DFT results

Zn3Pt2Er [P6/mmm] was studied in PET-OMat-S (machine-learned potential), where its volume equals 17.3 Å³ per atom.

Al2W5C3 [R-3m] was studied in PBEsol, where its volume equals 12.6 Å³ per atom.

Measurements on unstrained NbAu2 (P6/mmm) find a volume of 16.69 Å³/atom (diffraction). NbAu2 [P6/mmm] (+1% biaxial strain in the (0001) plane) was studied in PBEsol, where its volume equals 17.1 Å³ per atom.

Measurements on unstrained Zn2TiO4 (P4322) find a volume of 10.81 Å³/atom (diffraction). Zn2TiO4 [P4322] (+1.5% biaxial strain in the (001) plane) was studied in r2SCAN, where its volume equals 10.9 Å³ per atom.

Within PBEsol, Hg2Zn3S2Te3 [R3m] (-1.5% uniaxial strain along [1-100]) is found to have a volume of 26.8 Å³ per atom.

Al4Ga4Sb5As3 [P3m1] (-2.25% biaxial strain in the (11-20) plane) was studied in PET-MAD-S 1.6+D3(BJ) (machine-learned potential), where its volume equals 25.5 Å³ per atom.

CoRuBa2O6 [Fm-3m] was studied in r2SCAN (remark: doubtful), where its volume equals 12.8 Å³ per atom.

Ni3Pt4 [R3] (no spin) was studied in PBEsol, where its volume equals 13.2 Å³ per atom.

CoCeSi [P4/nmm] (+1.5% uniaxial strain along [001]) was studied in PBEsol, where its volume equals 17.5 Å³ per atom.

Ti4N3SO [Cm] (-0.8% biaxial strain in the (001) plane) was studied in PET-OMat-S (machine-learned potential), where its volume equals 11.9 Å³ per atom.

Within PBEsol, Sc5RbTe8 [C2/m] (-1% uniaxial strain along [100]) is found to have a volume of 30.3 Å³ per atom.

NbTa3O10 [Cm] (at 8 GPa) was studied in TM, where its volume equals 12.3 Å³ per atom.

Experimentally, unstrained Al2BaO4 (P6322) has a volume of 14.82 Å³/atom (diffraction). Within rigid-ion Morse (force field), paraelectric Al2BaO4 (-1.2% uniaxial strain along [0001]) is found to have a volume of 14.7 Å³ per atom.

Experiment gives C18H10Cl2N2O4 (P21/c) a volume of 10.73 Å³/atom (300 K, diffraction). C18H10Cl2N2O4 [P2_1/c] was studied in r2SCAN+rVV10, where its volume equals 9.9 Å³ per atom.

Within PET-OMat-S (machine-learned potential), half-Heusler IrHfSb [F-43m] is found to have a volume of 21.1 Å³ per atom.

Within PET-OMat-S+D3(BJ) (machine-learned potential), SnCdTlKS4 [I222] is found to have a volume of 25.1 Å³ per atom.